DFT results

As measured, CuGaS2 (I-42d) has an electronic permittivity of 6.15 (298 K).
Task: estimate the DFT (PBEsol) result for chalcopyrite CuGaS2 [I-42d, #122].
Answer: electronic dielectric constant 8.85

Experimentally, CsYZnSe3 (Cmcm) has a band gap of 2.29 eV (orthorhombic, single crystal, (001) face).
Q: What does B3LYP give for orthorhombic CsYZnSe3 [Cmcm, #63]?
A: The calculated lowest direct bandgap is 3.41 eV.

Q: What does RPBE give for potassium blue bronze (K3Mo10O30)?
A: The formation energy is -1.90 eV/atom.

Experimentally, SrPbO3 (Pnma) has a band gap of 1.76 eV (optical).
Q: What does revPBE+D3 give for orthorhombic SrPbO3 [Pnma]?
A: The calculated E_gap is 0.88 eV.

As measured, CaSi2O5 (C2/c) has a bulk modulus of 178.2 GPa (single crystal, single-crystal X-ray diffraction to 5.9 GPa).
Q: What does optB86b-vdW give for monoclinic CaSi2O5?
A: The B0 is 169 GPa.

Experiment gives TiOBr (Pmmn) a = 3.487, b = 3.787, c = 8.529 Å (diffraction, on the paper's own axes).
Q: What does r2SCANh give for orthorhombic TiOBr [Pmmn, #59]?
A: The unit-cell parameter a is 3.513 Å, the lattice constant b is 3.768 Å and the cell length c is 8.796 Å.

Q: What does BEEF-vdW give for monoclinic Li2In2GeS6 [Cc, #9]?
A: The formation energy is -0.80 eV/atom.

Task: estimate the vdW-DF3-opt2 result for CdI2-type TiCl2 [P-3m1].
Answer: spin moment per Ti atom 0.00 μB

Experimentally, KTaO3 (Pm-3m) has a formation enthalpy of -1408 kJ/mol (perovskite, powder, calorimetry).
Task: estimate the hybrid DFT (HSE06) result for cubic KTaO3.
Answer: formation energy -2.74 eV/atom

Experimentally, ZnWO4 (P2/c) has a = 4.699, b = 5.729, c = 4.937 Å (single crystal, 293 K, single-crystal X-ray diffraction, on the paper's own axes).
Task: estimate the PBE+U result for monoclinic ZnWO4 [P2/c, #13].
Answer: unit-cell parameter a 4.737 Å, lattice constant b 5.807 Å, cell length c 4.976 Å and lattice parameter β 91.03 °

Q: What does LAK give for PbFe12O19 [P63/mmc]?
A: The spin moment per Fe atom is 3.92 μB and the spin moment per O atom is 0.44 μB.

Task: estimate the r2SCAN+D4 result for Ta3N5 [Cmcm].
Answer: highest phonon frequency as q → 0 including the nonanalytic term 961 cm^-1

Q: What does PBE+D3 give for orthorhombic FeOCl [Pmmn, #59] (remark: D3 may have made this false; in its own antiferromagnetic order)?
A: The magnetic moment per atom is 0.00 Bohr magnetons per atom.

Q: What does BLYP give for monoclinic BaTe4O9 [C2/c, #15]?
A: The electronic dielectric constant is 4.08.

Q: What does vdW-DF3-opt2 give for SmScO3 [Pnma]?
A: The B0 is 173 GPa.

Measurements on CsI (Pm-3m) find a zone-centre LO phonon of 85 cm⁻¹ (CsCl type, infrared reflectivity oscillator fit).
Q: What does RPBE give for CsCl-type CsI [Pm-3m]?
A: The highest phonon frequency as q → 0 including the nonanalytic term is 70.9 cm^-1 and the wavenumber of the LO mode at the zone centre is 70.9 cm^-1.

As measured, Zn3P2S8 (P-4n2) has a band gap of 3.12 eV (optical).
Q: What does DFT (PBE) give for tetragonal Zn3P2S8 [P-4n2, #118]?
A: The calculated lowest direct bandgap is 2.40 eV.

Q: What does DFT-LDA give for hexagonal TbInO3 [P63cm, #185] (remark: 4f levels left out)?
A: The calculated lowest direct bandgap is 2.31 eV.

In the lab, Ti3GeC2 (P63/mmc) shows a = 3.07, c = 17.76 Å.
Task: estimate the OFR2 result for Ti3GeC2 MAX phase.
Answer: unit-cell parameter a 3.082 Å and cell length c 17.708 Å

In experiments on CaO (Fm-3m), the bulk modulus is 117 GPa.
Q: What does revPBE give for lime (CaO)?
A: The B0 is 97 GPa.

In experiments on Li2Pd3B (P4332), a = 6.7 Å (polycrystal, electron diffraction).
Q: What does r2SCAN+D3 give for cubic Li2Pd3B [P4332, #212]?
A: The unit-cell parameter a is 6.726 Å.

In the lab, CsIO3 (R3m) shows a band gap of 4.2 eV (powder).
Task: estimate the G0W0 from r2SCAN result for rhombohedral CsIO3 [R3m, #160] (on the r2SCAN structure).
Answer: calculated E_gap 5.52 eV

Experimentally, KNiF3 (Pm-3m) has a bulk modulus of 85.07 GPa (perovskite, 298 K, adiabatic, ultrasonic pulse).
Task: estimate the MS2 result for cubic perovskite KNiF3.
Answer: B0 89 GPa

Task: estimate the HISS result for Cs2PdSe8 [I41/acd] (on the r2SCAN+rVV10 structure).
Answer: calculated E_gap 2.41 eV

Q: What does BLYP give for perovskite BaZrS3 [Pnma, #62] (remark: of the electrons alone, at long wavelengths)?
A: The refractive index is 2.99 and the double refraction is 0.0298.

When RuP4 (P-1) is measured, the band gap is 0.64 eV (h, triclinic, powder, 400 to 550 K, thermal gap, twice the resistivity activation energy, resistivity vs temperature).
Task: estimate the B3LYP result for β-RuP4 (on the r2SCAN structure).
Answer: calculated lowest direct bandgap 2.56 eV

Task: estimate the PBE0 result for monoclinic K2SiO3 [P21/c, #14] (remark: it relaxed far from the starting structure).
Answer: unit-cell parameter a 6.267 Å, lattice constant b 13.196 Å, cell length c 15.787 Å and lattice parameter β 108.09 °

In the lab, CdSc2S4 (Fd-3m) shows a = 10.733 Å (spinel).
Task: estimate the revPBE result for spinel CdSc2S4.
Answer: unit-cell parameter a 10.909 Å

Measurements on TiTe2 (P-3m1) find a volume of 26.76 Å³/atom (diffraction).
Task: estimate the DFT (PBEsol) result for 1T-TiTe2.
Answer: average volume per atom 25.4 Å³/atom

Task: estimate the DFT (r2SCAN) result for palmierite-type Sr3(PO4)2.
Answer: cohesive energy 5.83 eV/atom

When Y5Si3 (P63/mcm) is measured, a = 8.42 Å.
Task: estimate the DFT (PBE) result for Y5Si3 [P63/mcm].
Answer: unit-cell parameter a 8.454 Å and cell length c 6.377 Å

Q: What does r2SCAN0 give for Ta2AlC MAX phase [P63/mmc, #194]?
A: The formation energy is -0.69 eV/atom.